Computed values

With r2SCAN, we obtain for the (0001) face of Ba3(BO3)2 (R-3c) an ionization potential of 3.93 eV.

With r2SCAN, we obtain for the (01-12) surface of berlinite (AlPO4) (P3121) an ionization potential of 8.26 eV.

Calculations on the (011) face of ordered Zr0.5Ti0.5O2 (P2/c) with r2SCAN yield an ionization potential of 7.50 eV.

Calculations on the (010) face of BNO4 (Pbcm) with r2SCAN+rVV10 yield an ionization potential of 8.74 eV.

Calculations on the (100) face of PbMnGeO4 (Pnma) with r2SCAN+U+rVV10 yield an ionization potential of 4.37 eV.

Calculations on the (120) face of BiGaO3 (Pnma) with r2SCAN yield an ionization potential of 5.90 eV.

Calculations on the (110) face of Cs3SiTe3 (C2/m) with r2SCAN yield an ionization potential of 3.24 eV.

Calculations on the (0001) face of 2H-MoS2 (P6_3/mmc) with r2SCAN+rVV10 yield an ionization potential of 5.70 eV. Measurements on MoS2 (2H monolayer, P63/mmc) find an ionisation energy of 6.02 eV (monolayer, UPS).

With r2SCAN, we obtain for the (101) face of NaMn3AlO8 (P2_1) an ionization potential of 5.80 eV.

With r2SCAN+rVV10, we obtain for the (001) face of LaAsS (Pnma) an ionization potential of 5.25 eV.

Calculations on the (20-1) face of La4Y2O9 (C2/m) with r2SCAN yield an ionization potential of 5.76 eV.

Calculations on the (11-20) surface of Cs4MnCl6 (R-3c) with r2SCAN+U+rVV10 yield an ionization potential of 5.11 eV.

Calculations on the (01-12) surface of alpha-AlF3 (R-3c) with r2SCAN yield an ionization potential of 10.03 eV.

Calculations on the (010) face of ZrF4 (Cmcm) with r2SCAN+rVV10 yield an ionization potential of 10.90 eV.

With r2SCAN, we obtain for the (010) face of Si2B11P (Cm) an ionization potential of 4.83 eV.

With r2SCAN, we obtain for the (001) face of ordered Rb0.25K0.5Li0.25Ge0.5Si0.5 (Pnma) an ionization potential of 2.35 eV.

Calculations on the (10-11) face of B6Sb (R-3m) with r2SCAN yield an ionization potential of 5.59 eV.

With r2SCAN+rVV10, we obtain for the (001) surface of MgMn4Te5 (I4/mmm) an ionization potential of 4.61 eV.

With r2SCAN+rVV10, we obtain for the (0001) face of NiCoMnMo4B7N7SeS7Cl6 (P-3) an ionization potential of 5.72 eV.

Calculations on the (100) face of Mn2GeO4 (Pnma) with r2SCAN+U yield an ionization potential of 4.43 eV.

Calculations on the (111) surface of cubic K2SiF6 (Fm-3m) with r2SCAN yield an ionization potential of 8.30 eV.

With r2SCAN, we obtain for the (10-14) face of Sc2CSe (R-3m) an ionization potential of 4.09 eV.

With r2SCAN, we obtain for the (102) face of GdRuO4 (P-1) an ionization potential of 5.76 eV.

Calculations on the (0001) face of Mg2Al2Se5 (P-3m1) with r2SCAN+rVV10 yield an ionization potential of 5.18 eV.